D022 Ni3Ta by SevenNet-l3i5 (machine-learned potential) → formation energy -0.38 eV per atom
CsRbS4Sn2Sr in Cm by r²SCAN → formation energy -1.27 eV per atom
Cs5Hg19 in I4/m by r²SCAN → formation energy -0.25 eV per atom
La5SnTe4 in I4/m by DFT-LDA (remark: doubtful: it includes the strain energy of another functional's geometry) → formation energy -1.47 eV per atom
AlCd2CuS4 in I-4 by HSE → formation energy -0.85 eV per atom
Au2Mg3Zn2 in Cmmm by PET-MAD-S 1.6 (machine-learned potential) → formation energy -0.36 eV per atom
zirconium tritelluride in P2_1/m, atomically thin sheet, 1 layer by SCAN+rVV10 (remark: doubtful: it includes the strain energy of another functional's geometry) → formation energy -0.73 eV per atom
Pb3S2Te in C2/c by GGA-PBEsol → formation energy -0.46 eV per atom
BaCu2Si in P6_3/mmc by GGA-PBEsol → formation energy -0.29 eV per atom
CSeTa2Te in P3m1 by rev-vdW-DF2 → formation energy -0.68 eV per atom
LaYO3 in R-3 by r²SCAN → formation energy -3.79 eV per atom
Pd2SbSr in Pnma by r²SCAN → formation energy -0.85 eV per atom
Sr3SiO5 in P4/ncc by MACE-MPA-0+D3(BJ) (machine-learned potential) → formation energy -3.22 eV per atom
Br6Rb2Zr in Fm-3m by MS1 → formation energy -1.81 eV per atom
S7Se in P1 by MACE-MPA-0+D3(BJ) (machine-learned potential) → formation energy -0.07 eV per atom
NiSc in Pm-3m by HSE (remark: doubtful: it includes the strain energy of another functional's geometry) → formation energy -0.50 eV per atom [observed: formation enthalpy -89.4 kJ/mol (powder, direct synthesis calorimetry)]
cadmium sulfide in P4_2/mnm by BEEF-vdW (remark: doubtful: it includes the strain energy of another functional's geometry) → formation energy -0.65 eV per atom [observed: CdS (hexagonal, P63mc): formation enthalpy -161.9 kJ/mol]
IrIn2O6 in P42/mnm by HSE (remark: doubtful: it includes the strain energy of another functional's geometry) → formation energy -1.05 eV per atom
Co6CrMnSc4 in C2/m by GGA-PBEsol → formation energy -0.16 eV per atom
F7In3Se in P3m1 by OFR2 (remark: doubtful: it includes the strain energy of another functional's geometry) → formation energy -2.13 eV per atom
ordered GeTe0.25Se0.75 in R-3m by rVV10 → formation energy -0.21 eV per atom
Ba2Ca2OP2 in I4/mmm by HSE → formation energy -1.78 eV per atom
MoTi in Pmmn by PET-OMAD-S (machine-learned potential) → formation energy -0.10 eV per atom
Ba2SrCaTe4 in P2/m by vdW-DF2 (remark: doubtful: it includes the strain energy of another functional's geometry) → formation energy -1.93 eV per atom